DFT results

When SrP2 [I4/mmm] is calculated with GGA-PBE, the crystal density is 3.254 g/cm³, the avg. NN distance rNN is 2.386 Å, the lattice constant a is 4.333 Å, the c-axis length is 8.130 Å and the avg. 1NN shell distance (P site) is 2.063 Å.
We ran GGA-PBEsol on FePtMn2 [F-43m] and found that its crystal density is 11.87 g/cm³, its avg. NN distance rNN is 2.540 Å, its lattice constant a is 5.867 Å and its average distance from the Mn site to its 8 nearest neighbors is 2.540 Å.
In experiments on unstrained Cu2O (cubic, Pn-3m), the density is 6 g/cm³. When cuprite (Cu2O) (-1.2% biaxial strain in the (001) plane) is calculated with r²SCAN, the crystal density is 6.178 g/cm³, the avg. NN distance rNN is 1.842 Å, the minimum first-shell coordination distance d_min of Cu is 1.842 Å, the longest center-to-vertex distance in the Cu coordination polyhedron is 1.842 Å and the out-of-plane strain normal to (001) is 2.132 %.
Measurements on AgI (iodyrite, P63mc) find a density of 5.68 g/cm³. When rock-salt AgI is calculated with LDA, the crystal density is 7.599 g/cm³, the avg. NN distance rNN is 2.949 Å, the lattice constant a is 5.899 Å and the average distance from the I site to its 6 nearest neighbors is 2.949 Å.
When Fe3In [Pm-3m] is calculated with GGA-PBE, the crystal density is 8.473 g/cm³, the avg. NN distance rNN is 2.695 Å, the lattice constant a is 3.811 Å and the average distance from the Fe site to its 12 nearest neighbors is 2.695 Å.
We ran GGA-PBE on ordered Mg0.375Hg0.625O [Pm] and found that its crystal density is 7.935 g/cm³, its avg. NN distance rNN is 2.092 Å, its lattice constant a is 8.490 Å, its lattice parameter b is 3.479 Å, its c-axis length is 8.582 Å and its conventional unit cell angle β is 96.39 degrees.
Experiment gives unstrained SiC (3C, F-43m) a density of 3.21 g/cm³. When beta-SiC (+3% biaxial strain in the (110) plane) is calculated with GGA-PBEsol, the crystal density is 3.054 g/cm³, the avg. NN distance rNN is 1.905 Å, the minimum first-shell coordination distance d_min of C is 1.905 Å, the longest center-to-vertex distance in the C coordination polyhedron is 1.937 Å and the out-of-plane strain normal to (110) is -0.768 %.
We ran r²SCAN on InGa3As4 [P-43m] and found that its crystal density is 5.363 g/cm³, its avg. NN distance rNN is 2.488 Å, its lattice constant a is 5.780 Å and its average distance from the Ga site to its 4 nearest neighbors is 2.473 Å.
As measured, HfTe2 (P-3m1) has a = 3.951, c = 6.658 Å. We ran rev-vdW-DF2 on the hafnium telluride HfTe2 [P-3m1] and found that its crystal density is 8.056 g/cm³, its avg. NN distance rNN is 2.883 Å, its lattice constant a is 3.930 Å, its c-axis length is 6.681 Å and its average distance from the Hf site to its 6 nearest neighbors is 2.883 Å.
When the hafnium aluminum carbide Hf5Al2C3 [R-3m] is calculated with GGA-PBE, the crystal density is 10.26 g/cm³, the avg. NN distance rNN is 2.411 Å, the lattice constant a is 3.284 Å, the c-axis length is 51.10 Å and the avg. 1NN shell distance (Hf site) is 2.283 Å.
We ran GGA-PBE on the neodymium palladium arsenide NdPd2As2 [I4/mmm] and found that its crystal density is 8.607 g/cm³, its avg. NN distance rNN is 2.691 Å, its lattice constant a is 4.308 Å, its c-axis length is 10.54 Å and its average distance from the Nd site to its 16 nearest neighbors is 3.350 Å.
Experimentally, HfO2 (phase not stated) has a density of 10.2 g/cm³. We ran GGA-PBEsol on o-HfO2 [Pca21] and found that its crystal density is 10.58 g/cm³, its avg. NN distance rNN is 2.061 Å, its lattice constant a is 5.224 Å, its lattice parameter b is 5.018 Å, its c-axis length is 5.041 Å and its shortest interatomic distance involving Hf is 2.033 Å.
We ran PBE+D3(BJ) on BiSbTe2 [P3m1] and found that its crystal density is 7.508 g/cm³, its avg. NN distance rNN is 3.060 Å, its lattice constant a is 4.359 Å, its c-axis length is 23.62 Å and its avg. 1NN shell distance (Te site) is 3.137 Å.
We ran r²SCAN on TiPbO2Se [P4/mmm] and found that its crystal density is 7.368 g/cm³, its avg. NN distance rNN is 2.280 Å, its lattice constant a is 3.994 Å, its c-axis length is 5.171 Å and its average distance from the Se site to its 2 nearest neighbors is 2.586 Å.
We ran PBE+D3(BJ) on TiSn2S4Se2 [P3m1] and found that its crystal density is 4.757 g/cm³, its avg. NN distance rNN is 2.559 Å, its lattice constant a is 3.630 Å, its c-axis length is 17.48 Å and its average distance from the Ti site to its 6 nearest neighbors is 2.523 Å.
When OsLiSi2O6 [Fm-3m] is calculated with GGA-PBE, the crystal density is 5.181 g/cm³, the avg. NN distance rNN is 2.051 Å, the lattice constant a is 7.651 Å and the average distance from the Si site to its 12 nearest neighbors is 2.705 Å.
When Cd2MgSSe2 [P-3m1] is calculated with GGA-PBE, the crystal density is 5.575 g/cm³, the avg. NN distance rNN is 2.766 Å, the lattice constant a is 3.953 Å, the c-axis length is 9.667 Å and the average distance from the Cd site to its 6 nearest neighbors is 2.810 Å.
We ran GGA-PBEsol on HgCdSTe [R3m] and found that its crystal density is 6.637 g/cm³, its avg. NN distance rNN is 2.613 Å, its lattice constant a is 4.368 Å, its c-axis length is 21.47 Å and its average distance from the Cd site to its 4 nearest neighbors is 2.661 Å.
We ran r²SCAN on the strontium hafnium zirconium oxide Sr3HfZr2O9 [P4/mmm] and found that its crystal density is 6.009 g/cm³, its avg. NN distance rNN is 2.234 Å, its lattice constant a is 4.135 Å, its c-axis length is 12.41 Å and its average distance from the Zr site to its 6 nearest neighbors is 2.071 Å.
We ran GGA-PBE on the zirconium vanadium nitride Zr2VN3 [P-3m1] (remark: doubtful) and found that its crystal density is 6.922 g/cm³, its avg. NN distance rNN is 2.204 Å, its lattice constant a is 3.171 Å, its c-axis length is 7.585 Å and its average distance from the V site to its 6 nearest neighbors is 2.151 Å.
We ran GGA-PBEsol on CoSc2SiN4 [P-6m2] and found that its crystal density is 4.295 g/cm³, its avg. NN distance rNN is 1.919 Å, its lattice constant a is 3.230 Å, its c-axis length is 9.969 Å and its average distance from the Co site to its 3 nearest neighbors is 1.865 Å.
When In2SiGeO7 [Cm] is calculated with r²SCAN, the crystal density is 5.341 g/cm³, the avg. NN distance rNN is 1.757 Å, the lattice constant a is 6.656 Å, the lattice parameter b is 8.747 Å, the c-axis length is 4.838 Å and the conventional unit cell angle β is 102.4 degrees.
In experiments on Ag0.5Al2.5S4 (alloy, spinel, Fd-3m), the density is 3.26 g/cm³ (X-ray density). We ran GGA-PBE on the silver aluminum sulfide AgAl5S8 [F-43m] and found that its crystal density is 3.135 g/cm³, its avg. NN distance rNN is 2.362 Å, its lattice constant a is 10.19 Å and its average distance from the S site to its 4 nearest neighbors is 2.433 Å.
When In2GeSnO7 [Cm] is calculated with GGA-PBEsol, the crystal density is 5.823 g/cm³, the avg. NN distance rNN is 1.892 Å, the lattice constant a is 6.647 Å, the lattice parameter b is 8.962 Å, the c-axis length is 5.194 Å and the conventional unit cell angle β is 100.8 degrees.
We ran r²SCAN on MoNb5C3P3 [P3m1] and found that its crystal density is 7.106 g/cm³, its avg. NN distance rNN is 2.302 Å, its lattice constant a is 3.173 Å, its c-axis length is 18.47 Å and its average distance from the P site to its 6 nearest neighbors is 2.579 Å.
When CdGeN2 [P3m1] is calculated with GGA-PBE, the crystal density is 6.294 g/cm³, the avg. NN distance rNN is 1.946 Å, the lattice constant a is 3.334 Å, the c-axis length is 5.838 Å and the average distance from the Cd site to its 4 nearest neighbors is 2.219 Å.
We ran r2SCAN+rVV10 on the gold oxide AuO2 [R-3m] and found that its crystal density is 10.27 g/cm³, its avg. NN distance rNN is 2.099 Å, its lattice constant a is 3.330 Å, its c-axis length is 11.56 Å and its shortest interatomic distance involving Au is 2.099 Å.
When In2Ga3Sb5 [R3m] is calculated with r²SCAN, the crystal density is 5.537 g/cm³, the avg. NN distance rNN is 2.702 Å, the lattice constant a is 4.458 Å, the c-axis length is 54.76 Å and the average distance from the Sb site to its 4 nearest neighbors is 2.734 Å.
We ran r²SCAN on the calcium hafnium zirconium oxide Ca2HfZrO6 [Fm-3m] and found that its crystal density is 5.384 g/cm³, its avg. NN distance rNN is 2.214 Å, its lattice constant a is 8.194 Å and its average distance from the Ca site to its 12 nearest neighbors is 2.897 Å.
When the hafnium tungsten sulfide HfWS4 [P-4m2] is calculated with GGA-PBEsol, the crystal density is 7.541 g/cm³, the avg. NN distance rNN is 2.481 Å, the lattice constant a is 4.209 Å, the c-axis length is 6.098 Å and the average distance from the W site to its 4 nearest neighbors is 2.435 Å.
When the magnesium zinc oxide MgZn2O3 [Imm2] is calculated with GGA-PBE, the crystal density is 4.566 g/cm³ and the avg. NN distance rNN is 1.991 Å.
When the lanthanum scandium nitride LaSc3N4 [I4/mmm] is calculated with GGA-PBEsol, the crystal density is 5.233 g/cm³, the avg. NN distance rNN is 2.284 Å, the lattice constant a is 4.736 Å, the c-axis length is 9.333 Å and the average distance from the La site to its 6 nearest neighbors is 2.404 Å.